Simulation summary

AsIn$_2$P (P$\bar{4}$m2) was studied in GGA-PBE (remark: doubtful), where its G$_H$ equals 25.41 GPa, its Young's modulus E in the Hill approximation equals 65.80 GPa, its elastic stiffness constant C$_{11}$ equals 91.65 GPa, its elastic stiffness constant C$_{12}$ equals 27.11 GPa, its elastic stiffness constant C$_{13}$ equals 41.63 GPa and its elastic stiffness constant C$_{33}$ equals 77.21 GPa.

monoclinic ZrO2 (P21/c) (+1.2% uniaxial strain along [100]) was studied in SevenNet-l3i5 (machine-learned potential), where its mean atomic volume equals 12 Å³/atom. When unstrained ZrO2 (P21/c) is measured, the volume is 11.74 Å³/atom (diffraction).

Within DFT-LDA, Cl$_8$HgLi$_6$ (Fm$\bar{3}$m) (remark: doubtful: it includes the strain energy of another functional's geometry) is found to have a formation energy from the elements of -1.7 eV/atom.

AuLiTe$_4$ (P2/c) was studied in PBE+D3, where its formation energy from the elements equals -0.2 eV/atom.

Hf$_2$O$_8$SiTi (Cmm2) (+2% (100) biaxial strain, out-of-plane dimension fixed) was studied in GGA-PBE, where its computed minimum direct band gap equals 2.208 eV.

rock salt gallium(III) nitride (Fm$\bar{3}$m) was studied in PET-MAD-S 1.6+D3(BJ) (machine-learned potential), where its formation energy from the elements equals -0.3 eV/atom. Measurements on GaN (P63mc) find a formation enthalpy of -100 kJ/mol.

CN$_3$Zr$_6$ (R3) was studied in PET-MAD-S 1.6 (machine-learned potential), where its G$_H$ equals 115.4 GPa, its Young's modulus E in the Hill approximation equals 283.1 GPa, its elastic stiffness constant C$_{11}$ equals 328.9 GPa, its elastic stiffness constant C$_{12}$ equals 85.16 GPa, its elastic stiffness constant C$_{13}$ equals 100.1 GPa and its elastic stiffness constant C$_{33}$ equals 322.9 GPa.

Within r2SCAN+SOC, C15 TaV$_2$ is found to have a computed bandgap of 0.0 eV. Measurements on it find a band gap of 0 eV (C-15, a metal, no gap).

Ni2GaSb (Pmn21) (+2.4% biaxial strain in the (001) plane) was studied in r²SCAN, where its mean density of states in a window of roughly ±0.2 eV centred on E$_F$ equals 0.300 states/eV per atom.

Within GGA-PBEsol, a nanosheet of boron antimonide is found to have an ionization energy of 4.6 eV.

Within MACE-MPA-0 (machine-learned potential), Cu$_3$Mg$_2$O$_5$ (R3m) is found to have a mean atomic volume of 12 Å³/atom.

Within WC, Ti2TaVSi4 (Pmmm) (-0.75% uniaxial strain along [010]) is found to have a computed bandgap of 0.0 eV.

Ga3InAs4 (P3m1) was studied in r²SCAN, where its formation energy from the elements equals -0.4 eV/atom.

AlRu$_3$ (Fm$\bar{3}$m) was studied in DFT-LDA, where its bulk modulus equals 281 GPa.

Within SevenNet-0 (machine-learned potential), GeSi$_2$Sn (Pmma) (+1.6% axial strain along [100] at fixed cross-section) is found to have an elastic strain energy of 1.570 meV/atom and a uniaxial tensile stress (negative in compression) of 1.269 GPa.

elemental iron (Fm$\bar{3}$m) was studied in DFT-LDA (remark: doubtful), where its bulk modulus equals 344 GPa. Experimentally, Fe (Im-3m) has a bulk modulus of 165 GPa.

HfO$_6$Pb$_2$Ti (P4mm) was studied in AM05, where its hole eff. mass (directional harmonic avg.) equals 0.550 m_0.

Within HSE, FePO4 (P6422) (remark: not the ground state) is found to have a computed bandgap of 3.8 eV.

MoSTe (P3m1) (+0.5% (0001) biaxial strain) was studied in DFT-LDA, where its mean density of states in a window of roughly ±0.4 eV centred on E$_F$ equals 0.114 states/eV per atom.

Al$_2$O$_6$SrTi (P4/mmm) was studied in r²SCAN, where its hole eff. mass (directional harmonic avg.) equals 0.674 m_0.

B$_2$EuMo (Imma) was studied in PBE+U, where its magnetic moment per atom equals 1.7 μB per atom.

Within GGA-PBE, NaO$_2$Sc (R$\bar{3}$m) (using the NaLuO$_2$ cell parameters) is found to have a mean nearest-neighbour distance of 2.304 Å and an average nearest-neighbor distance at the 6-coordinate Sc site of 2.212 Å.

Within PET-OMat-S (machine-learned potential), sodium niobium oxide (R3m) (+3.6% (11$\bar{2}$0) biaxial strain) is found to have a mean atomic volume of 14 Å³/atom. Experiment gives unstrained NaNbO3 (Pbcm) a volume of 11.88 Å³/atom (diffraction).

CuZr (Pm$\bar{3}$m) (-0.5% axial strain in the [110] direction) was studied in r²SCAN, where its density equals 7.458 g/cm3, its mean nearest-neighbour distance equals 2.815 Å, its shortest center-to-vertex distance in the Zr coordination polyhedron equals 2.815 Å, its distance from Zr to its farthest first-shell neighbor equals 2.821 Å and its average Poisson strain equals 0.218 %. Measurements on unstrained CuZr (amorphous, metallic glass) find a density of 7.33 g/cm³.